Crystal	Space group	System	Theory	Volume per atom [Å³/atom]	measured
MnP-type PdSi	Pnma	+0.75% uniaxial strain along [010]	r2SCAN	14.8	unstrained PdSi (Pnma): volume = 14.65 Å³/atom (diffraction)
Hf4TaTi	Amm2	-	PBEsol	20.0	-
AuCu4Rh	Pmmm	ε_biax = +1.5% in the (001) plane	PBEsol	13.1	-
CaCl8MgSr2	Cmmm	-	TM	28.6	-
Ag3AsO3	R3c	-	PBEsol	13.8	-
AlCu2In5P4S4	I-42m	-	PBEsol	22.4	-
C6H3Cl3	C2/c	under an applied pressure of 2 GPa	rVV10	12.7	-
BaPtSi3	I4mm	-	PET-OMAD-S (machine-learned potential)	19.2	-
Ru4Ta3Ti	I4/mmm	-	PET-OMat-S (machine-learned potential)	15.7	-
Ti2WRu4Co	C2/m	-	PET-OMat-S (machine-learned potential)	14.3	-
CdHgTe2	P4/mmm	-	r2SCAN	28.2	-
Al4Co3Pt	P4/mmm	+1.5% [110] uniaxial strain	LDA	11.8	-
Co2Ga2Yb	I4/mmm	-	mBEEF	15.6	-
Mg2S2Se3Zn3	Imm2	ε_biax = +2% in the (010) plane	PET-OMat-S (machine-learned potential)	24.0	-
C18H8N4S2	C2/m	-	r2SCAN+D3(BJ)-ATM	10.7	-
CdIn5La	P4/mmm	-	PBEsol	26.2	-